Computed values

With GGA-PBEsol, we obtain for CuGaO2 (Cmc21) (at p = 5 GPa) a longest center-to-vertex distance in the O coordination polyhedron of 2.066 Å and a change in cell volume of -3.478 %. With PET-OMat-S (machine-learned potential), we obtain for Ge2SeTe (P4/mmm) (at p = 1.5 GPa) an average volume per atom of 24.4 Å3/atom. With r²SCAN, we obtain for AlIn3O6 (R32) (R3 ordering, 38% unlike pairs) an E − E(R3 order, 50% unlike pairs) of 3.511 meV/atom. Calculations on Li2HfMoO6 (R3) with revPBE yield an average volume per atom of 12.1 Å3/atom. With WC, we obtain for BaSrHf2O6 (Amm2) a computed energy band gap of 3.60 eV. With HSE, we obtain for CdHgSe2 (P-4m2) a computed lowest direct band-gap energy E_dir of 0.565 eV. With GGA-PBE, we obtain for Cr4Ni2B (Fd-3m) a cell parameter a of 10.66 Å. Calculations on CdSiN2 (P-6m2) with r2SCAN+D3(BJ) yield an electronic DOS in a window of about ±0.2 eV centered on the Fermi energy of 0.384 states/eV per atom and an average Fermi velocity of 4.010 10⁵ m/s. Calculations on HfO2 (C2/m) with LDA (remark: doubtful: it includes the strain energy of another functional's geometry) yield a formation energy from the elements of -3.77 eV atom⁻¹. Experiment gives HfO2 (monoclinic, P21/c) a formation enthalpy of -1144.7 kJ/mol (298 K). Calculations on Sn2GeSiO8 (I-4) ((100) in-plane biaxial strain of +1.5%) with GGA-PBEsol yield an electron effective mass m* of 0.20 m₀. With PET-MAD-S 1.6 (machine-learned potential), we obtain for TiWN2 (P-6m2) (P-6m2 ordering, 25% unlike pairs) an average volume per atom of 9.8 Å3/atom. With MACE-MPA-0 (machine-learned potential), we obtain for NbTaCSi (P4/mmm) a formation energy from the elements of 0.00 eV atom⁻¹. With GGA-PBEsol, we obtain for LuGaO3 (P63/mmc) a directionally averaged hole effective mass (harmonic mean) of 1.066 m₀. Calculations on Rb2PdC2 (P-3m1) ((0001) in-plane biaxial strain of +1.5%) with PET-MAD-S 1.6+D3(BJ) (machine-learned potential) yield a strain energy of 2.161 meV/atom and an average in-plane normal stress (+ tensile, − compressive) of 0.862 GPa. With GGA-PBE, we obtain for HfZrO4 (P21) a computed lowest direct band-gap energy E_dir of 4.218 eV. Calculations on Zn2CuGeO4 (R3m) with LDA (remark: doubtful: it includes the strain energy of another functional's geometry) yield a formation energy from the elements of -1.22 eV atom⁻¹. With GGA-PBEsol, we obtain for α-FeF3 (remark: not the ground state) an average volume per atom of 12.7 Å3/atom. When it is measured, the volume is 12.98 Å³/atom (diffraction). Calculations on Mo4S7Se (Cm) (-1.6% biaxial strain in the (100) plane) with r2SCAN+D3(BJ) yield a cell parameter a of 25.60 Å, a b-axis lattice constant of 3.134 Å, a unit-cell parameter c of 5.426 Å, a calculated density of 5.364 g cm⁻³, an average nearest-neighbor distance ⟨dNN⟩ of 2.399 Å and a shortest Se–neighbor distance in the first coordination shell of 2.508 Å. Calculations on Cd5Zn2SSe6 (R3m) (+4.5% biaxial strain in the (10-10) plane, other dimensions held) with GGA-PBEsol yield an average nearest-neighbor distance ⟨dNN⟩ of 2.589 Å, a shortest S–neighbor distance in the first coordination shell of 2.594 Å and a longest center-to-vertex distance in the S coordination polyhedron of 2.626 Å. Calculations on CoNiB (Ima2) ((001) in-plane biaxial strain of -1.6%) with PET-OMat-S (machine-learned potential) yield a strain energy of 5.405 meV/atom and an average in-plane normal stress (+ tensile, − compressive) of -6.326 GPa. Calculations on Al3In2N5 (R-3m) with GGA-PBE yield an average volume per atom of 10.3 Å3/atom. Calculations on WMoS4 (Pmma) with GFN1-xTB (tight binding) (remark: doubtful: it relaxed to a cell whose proportions differ from the given one's by over 8%) yield a directionally averaged hole effective mass (harmonic mean) of 0.811 m₀. Calculations on Ge2HfZrO6 (P4/mmm) with SevenNet-l3i5 (machine-learned potential) yield a lowest zone-centre optic mode frequency (negative when imaginary) of -287.6 cm⁻¹. Calculations on LaSe (Fm-3m) (at the lattice parameters of LaTe) with WC yield an electronic DOS in a window of about ±0.2 eV centered on the Fermi energy of 0.781 states/eV per atom and an average Fermi velocity of 5.454 10⁵ m/s. With GGA-PBEsol, we obtain for InB2PAs2 (P3m1) a formation energy from the elements of 0.14 eV atom⁻¹. Calculations on L12 FeNi3 (ε_[111] = +1.5%, uniaxial) with r²SCAN yield an electronic DOS in a window of about ±0.2 eV centered on the Fermi energy of 0.589 states/eV per atom, an average Fermi velocity of 3.877 10⁵ m/s, a spin polarization near the Fermi level of -58.10 % and a maximum local spin moment of 3.145 μB. In the lab, unstrained FeNi3 (Cu3Au type, Pm-3m) shows an ordered moment of 2.99 μB (for Fe, ordered state). With r²SCAN, we obtain for a two-dimensional (2D) nanosheet of WMoO6 (biaxial in-plane strain ε = +2%) (remark: doubtful) a conduction band minimum below the vacuum level of 8.78 eV. With PET-OMat-S (machine-learned potential), we obtain for CaCNSb (R3m) an average volume per atom of 24.1 Å3/atom. Calculations on trigonal In2S3 (P-3m1) ((0001) in-plane biaxial strain of +1%) with PET-OMat-S+D3(BJ) (machine-learned potential) yield an average volume per atom of 22.5 Å3/atom. In the lab, unstrained In2S3 (R-3c) shows a volume of 21.83 Å³/atom (diffraction). Calculations on LiIn2Sn (Fm-3m) with BLYP (remark: doubtful: the cell is unstable against strain in DFT) yield a c11 of 16.37 GPa, a c12 of 26.65 GPa and a c44 of -2.81 GPa. Calculations on PNbS4 (I-4) with r2SCAN+D3(BJ) yield a formation energy from the elements of -0.50 eV atom⁻¹. With LDA, we obtain for BiI (Pm-3m) (remark: doubtful: it includes the strain energy of another functional's geometry) a total-energy difference E − E_C2/m of 450.4 meV/atom.